Simulation summary

[DFT (PBEsol)] MgV2Se4 (space group Fd-3m, no. 227): formation energy = -0.75 eV per atom
[DFT (r2SCAN)] ordered W0.75Mo0.25Si2 (space group Cmmm, no. 65): maximum distance from Si to its first-shell neighbors = 2.631 Å
[DFT (PBEsol)] NiAs-type IrSn (space group P6_3/mmc, no. 194), at 12 GPa: cell volume per atom = 18.0 Å3/atom; vs measured: IrSn (P63/mmc) at ambient pressure: volume = 19.05 Å³/atom (diffraction)
[HSEsol] TiIr2 (space group Pnma, no. 62): average DOS within approximately ±0.4 eV of the Fermi level = 0.427 states/eV per atom, E − E(Cmmm) = 55.13 meV per atom
[rev-vdW-DF2] alpha-perfluoromethane: electron effective mass = 0.68 mₑ
[DFT (r2SCAN)] Mo2IrNiSi2 (space group F-43m, no. 216), at 8 GPa: calculated bandgap = 0.00 eV
[DFT (PBEsol)] MgAg2Sn (space group P4/mmm): calculated bandgap = 0.00 eV
[rev-vdW-DF2] tungsten(VI) sulfide (WS3) (space group Pbcn, no. 60), at 1.5 GPa: electron effective mass = 0.35 mₑ
[LDA (VWN)] Fe5Ga (space group P4/mmm, no. 123), on the lattice of Fe5Si: average DOS within approximately ±0.2 eV of the Fermi level = 1.053 states/eV per atom, spin polarization ratio near the Fermi energy = -2.99 %, maximum local spin moment = 2.339 μB
[rev-vdW-DF2] elemental fluorine (F) (space group I4/m, no. 87), at 2 GPa: electron effective mass = 2.36 mₑ
[DFT-LDA] HfTi2VO8 (space group C222, no. 21): magnetization M = 0.08 μ_B/atom
[hybrid DFT (HSE06)] TaW3Pt2 (space group Cmmm, no. 65): lowest zone-centre optic mode frequency (negative when imaginary) = 30.52 cm^-1